Task: estimate the PET-OMat-S (machine-learned potential) result for Nb2HfCN2 [C2/c, No. 15].
Answer: formation energy per atom -1.11 eV atom⁻¹

Q: What does PBE+D3(BJ) give for ordered In0.75Ga0.25Te0.25Se0.75 [P3m1, No. 156] (uniaxial strain ε = -1% along [0001])?
A: The calculated band gap is 0.27 eV.

Task: estimate the PBE result for Fe2CoPt [Amm2] (-1.5% uniaxial strain along [001]).
Answer: first-shell Co bond distance (max.) 2.684 Å and mean lateral strain ε_lat 0.594 %

Task: estimate the PBEsol result for cristobalite-type BAsO4 [I-4, No. 82] (-0.75% biaxial strain parallel to (110)).
Answer: lattice constant a 4.517 Å, c 6.762 Å, mass density 3.604 g/cm³, mean nearest-neighbor separation 1.512 Å, distance from oxygen to the closest atom in its first coordination shell 1.472 Å and first-shell O bond distance (max.) 1.472 Å
As measured, unstrained BAsO4 (tetragonal, I-4) has a = 4.467, c = 6.79 Å and a density of 3.64 g/cm³ (298 K).

Task: estimate the MACE-MPA-0 (machine-learned potential) result for Ge3Si [P-4m2].
Answer: elastic stiffness coefficient c44 54.44 GPa, Poisson's ratio from the Hill-averaged bulk and shear moduli 0.261, HV (empirical estimate) 6.568 GPa, longitudinal wave velocity of the polycrystalline aggregate 5.434 km s⁻¹, speed of sound (shear waves, polycrystal) 3.092 km s⁻¹ and elastic Debye temperature θD 362.8 K

Q: What does PBE give for NbP [P-6m2, No. 187]?
A: The mass density is 6.423 g/cm³, the mean nearest-neighbor separation is 2.545 Å, the lattice constant a is 3.329 Å, the c is 3.337 Å and the mean bond length between the P site and its 6 nearest neighbours is 2.545 Å.
Experimentally, NbP (tetragonal, I41md) has a density of 6.5 g/cm³ (298 K).

Q: What does PBE give for an atomically thin sheet of ordered Si0.5Ge0.5SSe?
A: The average in-plane Young's modulus of the sheet is 77.95 N/m.

Q: What does LDA give for fluorite HfH2?
A: The atomic volume is 8.4 A^3/atom.
Experiment gives HfH2 (I4/mmm) a volume of 8.79 Å³/atom (diffraction).

Q: What does HSE06@PBE give for ordered Mg0.5Zn0.5Se [R3m, No. 160] ((0001) biaxial strain, ε∥ = +1.5%, ε⊥ = 0)?
A: The calculated band gap is 2.62 eV.

Q: What does r²SCAN+rVV10 give for brucite-type MnH2O2 (remark: not the ground state)?
A: The Voigt–Reuss–Hill shear modulus is 36.93 GPa, the E_VRH is 92.75 GPa, the elastic stiffness coefficient c11 is 151.9 GPa, the elastic stiffness coefficient c12 is 60.93 GPa, the elastic stiffness coefficient c13 is 27.77 GPa and the elastic stiffness coefficient c33 is 77.73 GPa.

Task: estimate the GW (G0W0 from PBE) result for Ba2SnTiO6 [Pmm2].
Answer: calculated lowest direct band-gap energy E_dir 3.642 eV

Q: What does optB88-vdW give for ordered MoSe0.25Te1.75 [Pm, No. 6] (uniaxial strain ε = +1% along [100])?
A: The electronic DOS in a window of about ±0.4 eV centered on the Fermi energy is 0.381 states/eV per atom.

Q: What does PBE give for SnRu2PbO6 [P4/mmm, No. 123]?
A: The electronic DOS in a window of about ±0.2 eV centered on the Fermi energy is 0.522 states/eV per atom, the spin polarization P close to the Fermi level is -6.63 % and the max. atomic spin moment ms is 0.819 μ_B.

Q: What does MACE-MPA-0 (machine-learned potential) give for PdRuFe2 [P4/mmm, No. 123] (remark: not the ground state)?
A: The compression modulus is 155 GPa.

Task: estimate the LCBOP (force field) result for a sheet of C (-1.6% biaxial strain in its plane).
Answer: wavenumber of the lowest-lying optical phonon at the Brillouin zone centre (negative if imaginary) 805.3 cm-1

Q: What does AM05 give for NiCoSi2 [Pmm2, No. 25]?
A: The magnetization M is 0.07 Bohr magnetons per atom.

Q: What does PBE+D3(BJ) give for ordered In0.5Ga0.5S0.5Se0.5 [P-6m2, No. 187] (uniaxial strain ε = -2% along [1-100])?
A: The calculated lowest direct band-gap energy E_dir is 0.744 eV.

Q: What does r2SCAN give for Ga2Sr [P6/mmm, No. 191] (remark: doubtful)?
A: The electronic DOS in a window of about ±0.2 eV centered on the Fermi energy is 0.396 states/eV per atom and the average electron speed at the Fermi level is 5.730 10⁵ m/s.

Task: estimate the rev-vdW-DF2 result for ZrPtSe4 [P2/c] (+1% biaxial strain in the (100) plane).
Answer: calculated band gap 0.21 eV

Q: What does PBE give for FePt2CuO4 [C2/m, No. 12] (+1.5% biaxial strain parallel to (010))?
A: The electronic DOS in a window of about ±0.2 eV centered on the Fermi energy is 0.602 states/eV per atom, the spin polarization P close to the Fermi level is -17.12 %, the max. atomic spin moment ms is 1.441 μ_B, the total energy per atom referenced to zero strain is 5.879 meV atom⁻¹ and the mean in-plane stress (negative in compression) is 5.782 GPa.

Task: estimate the PBEsol result for PdNi [P-3m1, No. 164].
Answer: compression modulus 206 GPa

Q: What does PBEsol give for SnInAu6 [P4/mmm, No. 123]?
A: The formation energy per atom is -0.06 eV atom⁻¹.

Q: What does TPSS give for TaLi2SbO6 [R3, No. 146] (remark: doubtful: it includes the strain energy of another functional's geometry)?
A: The formation energy per atom is -2.23 eV atom⁻¹.

Q: What does Tersoff (force field) give for wurtzite GaAs (+3.6% strain along the [11-20] axis, no transverse cell relaxation)?
A: The total energy per atom referenced to zero strain is 10.65 meV atom⁻¹ and the uniaxial stress σ (positive in tension) is 4.049 GPa.